When L10 PdMn (space group P4/mmm) is calculated with PBE (remark: not the ground state), the net magnetization is 2.23 μB per atom.
We ran PBEsol on InCrV₂O₈ (space group C2/m, No. 12) and found that its net magnetization is 0.25 μB per atom.
When Li₂WNi₃O₈ (space group P6₃mc, No. 186) is calculated with PBE+U, the net magnetization is 0.29 μB per atom.
As measured, BaFeO3 (Pm-3m) has a saturation moment per atom of 0.7 μB (cubic perovskite, powder, in a saturating field, magnetisation). We ran PBE on cubic perovskite BaFeO₃ and found that its net magnetization is 0.70 μB per atom.
When a nanosheet of vanadium tribromide is calculated with HSE06, the net magnetization is 0.50 μB per atom.
When Fe3Pt2Ni (space group P4/mmm) (on the lattice of Fe3Co2Ni) is calculated with WC, the net magnetization is 1.48 μB per atom.
We ran PBE+U on BaCrO3 (space group P-3m1) and found that its net magnetization is 0.20 μB per atom.
When CuCrO2 (space group C2/m) (+1% biaxial strain in the (001) plane) is calculated with PBEsol+U, the net magnetization is 0.00 μB per atom.
We ran PBEsol on MnFePdPt (space group Pmm2, No. 25) (same cell size and shape as MnFePdNi) and found that its net magnetization is 1.61 μB per atom.
When potassium trifluoronickelate (space group I4/mcm, No. 140) is calculated with HSE06 (remark: not the ground state), the net magnetization is 0.40 μB per atom.
When SrNi₅In (space group Pnma, No. 62) is calculated with PBE, the net magnetization is 0.17 μB per atom.
We ran r2SCAN on CaLaFe₂O₆ (space group Fm-3m, No. 225) and found that its net magnetization is 0.80 μB per atom.
We ran PBE on Fe13Mn3 (space group P4/mmm) and found that its net magnetization is 1.94 μB per atom.
We ran PBE+U on Sr₄GdGa₉ (space group R-3m, No. 166) and found that its net magnetization is 0.56 μB per atom.
When MnCl2 (space group C2/m) is calculated with HSEsol, the net magnetization is 0.00 μB per atom.
We ran PBE on Na₃GdBr₆ (space group R3, No. 146) and found that its net magnetization is 0.70 μB per atom.